Computed values

zinc-blende SiGe (space group F-43m) by GFN1-xTB (tight binding) => bulk modulus B 76 GPa
Cs2AlInC4O12 (space group P-1) by DD-r²SCANH => calculated smallest direct gap 8.079 eV
Fe2B (space group I4/mcm), -1.2% biaxial strain in the (001) plane by PBEsol+DMFT => maximum PM-phase persistent d-shell moment 0.789 Bohr magnetons, largest instantaneous d-shell magnetic moment 1.901 Bohr magnetons, QP mass enhancement 1.988
In6AlAs2Bi5 (space group Cm) by SevenNet-0 (machine-learned potential) => modulus of rigidity (Hill average) 10.60 GPa, aggregate Young's modulus Y (VRH) 28.80 GPa, isotropic Poisson ratio (VRH) 0.358, longitudinal acoustic velocity (polycrystalline average) 2.751 km s⁻¹, transverse sound velocity vt of the polycrystalline aggregate 1.294 km s⁻¹, Debye temperature derived from elastic moduli 131.6 K
Ti2NbCo4Ge4 (space group Immm), -0.75% biaxial strain in the (010) plane by DFT (PBEsol) => volume per atom 13 Å^3/atom
ordered W0.25Mo0.75Se2 (space group P-6m2), -1% biaxial strain in the (0001) plane by MGGAC => hole effective mass (harmonic mean over directions) 1.134 m0
L12 VRh3, +1.6% biaxial strain in the (111) plane by CHGNet 0.3.0 (machine-learned potential) => volume per atom 14 Å^3/atom [experimental value: unstrained VRh3 (Pm-3m): volume 13.66 Å³/atom (diffraction)]
K3MnSi2O7 (space group P-1) by PBE+U => a-axis lattice constant 5.564 Å, cell parameter along the b axis 5.566 Å, cell length c 13.66 Å
Sr2LuAsO6 (space group C2/m) by DFT (r2SCAN) => enthalpy of formation -2.9 eV atom⁻¹
ZnAl2O4 spinel (space group Fd-3m), +1% uniaxial strain along [110] by LAK => calculated smallest direct gap 4.939 eV
SrMnSeO6 (space group P312) by DFT (r2SCAN) => volume per atom 13 Å^3/atom
ordered InP0.4Sb0.6 (space group Immm), +3.38% shear strain between [100] and [001] by optB88-vdW => average DOS within approximately ±0.2 eV of the Fermi level 0.554 states/eV per atom
SrPt4Sn (space group F-43m) by PET-OMAD-S (machine-learned potential) => longitudinal acoustic velocity (polycrystalline average) 3.295 km s⁻¹, transverse sound velocity vt of the polycrystalline aggregate 0.869 km s⁻¹, Debye temperature derived from elastic moduli 111.5 K
PdS2F2 (space group P-1) by rev-vdW-DF2 => volume per atom 18 Å^3/atom
chalcopyrite CuAlS2 by DFT-LDA => single-crystal elastic constant C33 130.0 GPa, single-crystal elastic constant C44 52.36 GPa, isotropic Poisson ratio (VRH) 0.323, longitudinal acoustic velocity (polycrystalline average) 6.376 km s⁻¹, transverse sound velocity vt of the polycrystalline aggregate 3.260 km s⁻¹, Debye temperature derived from elastic moduli 416.8 K
B2 CoAl by MS2 (remark: doubtful: it includes the strain energy of another functional's geometry) => energy relative to the P213 phase -203.6 meV/atom